{"compound": "trigonal In2AlAs2Sb", "space_group": "P3m1, No. 156", "system": "at 6 GPa", "method": "GGA-PBEsol", "average volume per atom [A^3/atom]": 25.9}
{"compound": "orthorhombic MnHfO3", "space_group": "Pnma, No. 62", "method": "PBE+U", "average volume per atom [A^3/atom]": 12.0}
{"compound": "monoclinic MgGa2S2Se2", "space_group": "C2, No. 5", "system": "+1.5% biaxial strain in the (001) plane", "method": "GGA-PBE", "average volume per atom [A^3/atom]": 25.1}
{"compound": "trigonal Ag2BiAsSnS6", "space_group": "P312, No. 149", "method": "r²SCAN", "average volume per atom [A^3/atom]": 22.0}
{"compound": "Fe2Co6NiSi3", "space_group": "I4/mmm", "method": "MACE-MPA-0 (machine-learned potential)", "average volume per atom [A^3/atom]": 11.0}
{"compound": "cubic IrAl2", "space_group": "Fm-3m, No. 225", "method": "GGA-PBEsol", "average volume per atom [A^3/atom]": 16.7}
{"compound": "cubic Ba2ZrPbO6", "space_group": "Fm-3m, No. 225", "system": "-0.75% biaxial strain in the (111) plane", "method": "PET-OMat-S (machine-learned potential)", "average volume per atom [A^3/atom]": 15.6}
{"compound": "tetragonal PbTi2SnO6", "space_group": "P4/mmm, No. 123", "method": "GGA-PBEsol", "average volume per atom [A^3/atom]": 12.0}
{"compound": "orthorhombic HfSiO4", "space_group": "Ima2, No. 46", "method": "MACE-MPA-0 (machine-learned potential)", "average volume per atom [A^3/atom]": 25.5, "experiment": "HfSiO4 (I41/amd): volume = 10.73 Å³/atom (diffraction)"}
{"compound": "BaSrZrTiO6", "space_group": "Pmm2", "system": "-1.5% uniaxial strain along [001]", "method": "MACE-MPA-0 (machine-learned potential)", "average volume per atom [A^3/atom]": 14.0}
{"compound": "L12 AuCu3", "space_group": "Pm-3m", "system": "+2% uniaxial strain along [001]", "method": "GGA-PBEsol", "average volume per atom [A^3/atom]": 12.9, "experiment": "unstrained AuCu3 (Pm-3m): volume = 13.08 Å³/atom (diffraction)"}
{"compound": "monoclinic ordered Zr0.5Ti0.5O2", "space_group": "P2_1, No. 4", "method": "GGA-PBE", "average volume per atom [A^3/atom]": 11.0}